First-principles data

crystal; symmetry; case; observed; theory; average volume per atom [Å³/atom]
Ba2ScZrO5F; P4mm, No. 99; -; -; HSE06; 14.6
vanadyl molybdate; Pnma, No. 62; -; VMoO5 (P4/n): volume 13.30 Å³/atom (diffraction); r2SCAN; 12.9
Pt3In3Ge4; Im-3m; -; -; r2SCAN; 19.0
MgSnAs2; P-4m2, No. 115; -; -; r2SCANh; 27.3
PbMnF8; C2/m, No. 12; -; -; r2SCAN+rVV10; 12.8
V2W4O17; C2/m; -; -; r2SCAN; 14.3
Cu4Si4As4SeS3; Pm, No. 6; -; -; HSE06; 19.7
TaTc24Ge4; I-43m; no spin; -; r2SCAN; 14.6
Pd2SiSe4; I4/m, No. 87; -; -; rev-vdW-DF2; 22.7
tricopper antimonide; P63/mmc, No. 194; -; -; r2SCAN; 14.6
SrPt5P3; Cmcm, No. 63; -; -; r2SCAN; 17.4
Fe4Pd5B; Cm, No. 8; -; -; r2SCAN; 13.3
Ba2LaO3; Immm, No. 71; -; -; r2SCAN+rVV10; 19.3
CdGaON; Pca21, No. 29; -; -; r2SCAN; 13.4
Cu8RuV7O32; Cmm2; -; -; r2SCAN+U+rVV10; 10.7
NiAs2O6; P42/mnm, No. 136; -; -; HSE06; 9.3